Simulation summary

We ran MACE-MPA-0 (machine-learned potential) on CaSrTe<sub>4</sub> (P4/nbm, No. 125) and found that its volume is 33.9 A^3/atom.
When the (010) facet of Al<sub>2</sub>CuGaIr<sub>2</sub>Ti<sub>3</sub> (Amm2, No. 38) (18.6 Å thick) is calculated with HSE12s, the calculated bandgap is 0.00 eV.
We ran HISS on the (100) facet of Ag<sub>2</sub>BeS<sub>4</sub>Sn (I-42m, No. 121) (5.2 Å thick) and found that its calculated bandgap is 1.76 eV.
We ran PET-OMat-S (machine-learned potential) on Cu<sub>4</sub>ScYZr<sub>6</sub> (I4mm, No. 107) and found that its volume is 20.0 A^3/atom.
When As<sub>3</sub>Ca<sub>4</sub>PPd<sub>4</sub> (Fmm2, No. 42) is calculated with r²SCAN, the density of electronic states g(E) within roughly 0.4 eV on either side of the Fermi level is 0.432 states/eV per atom and the E<sub>mix</sub> (ref. CaPdAs and CaPdP, both P-6m2) is 0.477 meV per atom.
We ran r2SCAN+D3(BJ)-ATM on In<sub>3</sub>LaPt (I4mm, No. 107) and found that its density of electronic states g(E) within roughly 0.4 eV on either side of the Fermi level is 0.434 states/eV per atom.
We ran r²SCAN on an As atom occupying a Ge lattice site (As<sub>Ge</sub>) in GePtSn (F-43m, No. 216) (1 out of 8) and found that its ΔE<sub>sub</sub> is 0.34 eV.
When a neutral Au-on-Te antisite (next to 1 Au) in BaLaAuTe3 (P21/m) (24-atom cell, from the pure elements) is calculated with HSE (remark: doubtful: it includes the strain energy of another functional's geometry), the formation energy E<sub>f</sub> is 2.66 eV.
When BaSrAl4S4Se4 (C222) is calculated with PET-OMAD-S+D3(BJ) (machine-learned potential), the Hill-averaged shear modulus G<sub>H</sub> is 22.94 GPa, the isotropic Young's modulus in the Voigt–Reuss–Hill (VRH) scheme is 57.52 GPa, the Γ-point frequency of the computational cell's topmost phonon branch is 479.6 cm-1, the E<sub>mix</sub> (ref. BaAl<sub>2</sub>S<sub>2</sub>Se<sub>2</sub> and SrAl<sub>2</sub>S<sub>2</sub>Se<sub>2</sub>, both Cccm) is 3.141 meV per atom, the Poisson's ratio (Hill) is 0.254 and the longitudinal acoustic velocity (polycrystalline average) is 4.288 km/s.
When a (110) film of LaPt (about 13 Å thick) is calculated with PBEsol+SOC, the density of electronic states g(E) within roughly 0.2 eV on either side of the Fermi level is 0.543 states/eV per atom.
We ran HSE on the (11-20) facet of AsCuGeSe (R3m, No. 160) (3.9 Å thick) and found that its calculated bandgap is 1.70 eV.
We ran rVV10 on ZrPt2Se5Te (Cm) and found that its volume is 25.0 A^3/atom.
We ran LDA on Al<sub>2</sub>AsInN<sub>2</sub> (Cm, No. 8) and found that its density of electronic states g(E) within roughly 0.4 eV on either side of the Fermi level is 0.061 states/eV per atom.
When AsGa<sub>3</sub>N<sub>2</sub> (P3m1, No. 156) is calculated with GAM, the density of electronic states g(E) within roughly 0.4 eV on either side of the Fermi level is 0.086 states/eV per atom.
When Cu substituting for Pt in Mg6PtGa2 (P-62m) (25% Cu) is calculated with LDA, the density of electronic states g(E) within roughly 0.4 eV on either side of the Fermi level is 0.344 states/eV per atom.
When tetragonal PbTiO3 (P4mm) is calculated with DD-RSH-CAM, the calculated largest E<sub>g</sub> near the Fermi energy is 3.637 eV and the calculated electronic gap between occupied and empty levels is 3.637 eV.
When a neutral missing Na atom (v<sub>Na</sub>) in K<sub>3</sub>NaSn<sub>2</sub>Zn<sub>2</sub> (Pm, No. 6) (32 atoms per supercell) is calculated with HSE (remark: doubtful: the moment doesn't fit the electron count, so bands are partly filled on this k-mesh), the calculated largest E<sub>g</sub> near the Fermi energy is 0.317 eV, the calculated electronic gap between occupied and empty levels is 0.000 eV, the total spin magnetic moment of the cell is 0.750 μ_B and the largest on-site spin moment is 0.127 μ_B.
When a neutral Sn-on-Pb antisite (site 2 of 3) in Pb3SnSe2Te2 (P4mm) (32-atom cell, from the pure elements) is calculated with rVV10, the formation energy E<sub>f</sub> is 0.24 eV.
We ran HSE on a Cd atom occupying a Ru lattice site (Cd<sub>Ru</sub>) in B20 GeRu (1 out of 16) and found that its calculated largest E<sub>g</sub> near the Fermi energy is 0.443 eV and its calculated electronic gap between occupied and empty levels is 0.443 eV. When undoped GeRu (B20 cubic, P213) is measured, the band gap is 0.15 eV (ceramic, electrical resistivity).
When a neutral B interstitial in BaNi2Ga2 (I4/mmm) (25-atom cell, from the pure elements) is calculated with HSE (remark: doubtful: it includes the strain energy of another functional's geometry), the formation energy E<sub>f</sub> is 0.10 eV.
We ran MS1 on the (010) facet of AlGaNSb (Cc, No. 9) (7.5 Å thick) and found that its CBM depth below vacuum is 3.73 eV.
When CI<sub>2</sub>Y<sub>2</sub> (P-3m1, No. 164) is calculated with r2SCAN+D3(BJ), the unit-cell edge length a is 3.857 Å and the cell parameter along the c axis is 10.49 Å. In experiments on CI2Y2 (P-3m1), a = 3.922, c = 10.404 Å.
We ran r²SCAN on a neutral missing Ta atom (v<sub>Ta</sub>) (next to 2 Ti) in Pt<sub>2</sub>Ta<sub>5</sub>Ti (P-4m2, No. 115) (32-atom cell, chemical potentials of the pure elements) and found that its formation energy E<sub>f</sub> is 2.73 eV.
We ran r²SCAN on a neutral Ru vacancy (next to 3 Al, 4 Nb and 1 Ti) in TiNb2Ru4Al (R-3m) (32-atom cell) and found that its avg. 1NN radial relaxation around the defect (+ outward, − inward) is -0.080 Å and its displacement d<sub>max</sub> of the most displaced host atom is 0.156 Å.